Simulation summary

(110)-oriented Ac2PtN3 surface in Immm, no. 71 by r2SCAN+rVV10 => surface energy 1.3 J/m2
BiNbO4 in Pnna by HSE06 => theoretical band gap 4.4 eV; vs measured: optical gap 3.08 eV (at an unstated temperature, by diffuse reflectance, on a polycrystal)
Zr6Ga3Si in Amm2, no. 38 by r2SCAN => density 6.63 g/cm³, energy above competing phases -1 meV/atom, cohesive energy 5.44 eV/atom, states at Fermi level 0.65 per eV per atom
(001)-oriented scheelite-type neodymium orthotantalate surface by r2SCAN (remark: 4f levels left out) => ionization energy 7.2 eV
Hf2TaW3 in R-3m, (20-25) surface by r2SCAN => work function 3.7 eV
Y4Ni3Si in Pmm2, no. 25 by r2SCAN => density 5.60 g/cm³, energy above competing phases 30 meV/atom, cohesive energy 4.90 eV/atom, states at Fermi level 0.69 per eV per atom
La3Pd3Sn2 in Cmcm by r2SCAN => density 8.04 g/cm³, cohesive energy 4.68 eV/atom, states at Fermi level 0.781 per eV per atom
(-111)-oriented InRh12Sb10Se13 surface in P1, no. 1 by r2SCAN+rVV10 => surface energy 1.2 J/m2
(201)-oriented Zr5Pt2In4 surface in Pnma, no. 62 by r2SCAN => surface energy 1.6 J/m2
(10-11)-oriented Ti6Ru7Be surface in R-3, no. 148 by r2SCAN => surface energy 2.9 J/m2
Sm2DyAu3Sb4 in I-42d, no. 122 by r2SCAN => volume 25 Å³/atom
FeTiN2 in I41/amd by r2SCAN => largest atomic moment 3.42 μB, magnetisation 0.00 T, size of the spin polarisation at Fermi level 0.00 %, lead of parallel spins over the best other order -23 meV per magnetic atom
beryllium aluminium oxide (BeAl2O4) in Imma, no. 74 by r2SCAN => bulk modulus 224 GPa; vs measured: BeAl2O4 (Pnma): bulk modulus 240 GPa (single crystal, aggregate average of measured single-crystal elastic constants)
Co3Ni2Ge3B in P63/mcm, no. 193, NSP calculation by r2SCAN => volume 11 Å³/atom
V2W3MoO17 in P-1 by r2SCAN => net moment 0.0 μB/atom
(152)-oriented ordered Mg0.4Cd0.2Zn0.4Se surface in Imm2, no. 44 by r2SCAN => surface energy 0.5 J/m2
Zr3Ti6SbO20 in P2 by DD-r2SCANH with spin-orbit coupling => theoretical band gap 2.3 eV
PrRhTe in F-43m, no. 216 by r2SCAN+rVV10 => energy of formation -1.2 eV/atom
(100)-oriented Au3NbTe4 surface in P-43m, no. 215, against: TiO2 by r2SCAN+rVV10 => semilocal ionisation energy 4.55 eV, semilocal electron affinity 3.38 eV
Li4SrMg4 in I4/mmm by r2SCAN => net moment 0.0 μB/atom
(100)-oriented Ni2PtSi6 surface in Immm, no. 71, NSP calculation by LDA => work function 4.9 eV
Li8Sr3Ca3Si4N12 in P2 by r2SCAN => theoretical band gap 2.7 eV
ZnGaSbTe in Pmm2, no. 25 by r2SCAN+rVV10 => volume 28 Å³/atom
(011)-oriented Ca5Au2Pb4 surface in Pbam, no. 55 by r2SCAN => work function 3.2 eV
MgMnO2 in R-3m, no. 166 by r2SCAN+U => net moment 0.0 μB/atom
BaIr2O6 in P63/mcm by r2SCAN => shear modulus 32 GPa, Young's modulus 87 GPa
PbUO4 in Pbcm, (100) surface, atoms: as cut by r2SCAN+rVV10 => semilocal ionisation energy 3.39 eV, semilocal electron affinity 1.72 eV
Zr24RuW7N48 in Cm, no. 8 by r2SCAN => density 7.09 g/cm³, cohesive energy 6.70 eV/atom
AgTa3V2O13 in C2, no. 5 by HSE06 => theoretical least direct gap 3.83 eV
Pd2(SeO3)(TeO3) in Pm by r2SCAN+rVV10 => volume 15 Å³/atom
MnNiAl2 in P4/mmm, no. 123 by r2SCAN => volume 13 Å³/atom
MgTa2B6 in R-3m by r2SCAN => volume 9 Å³/atom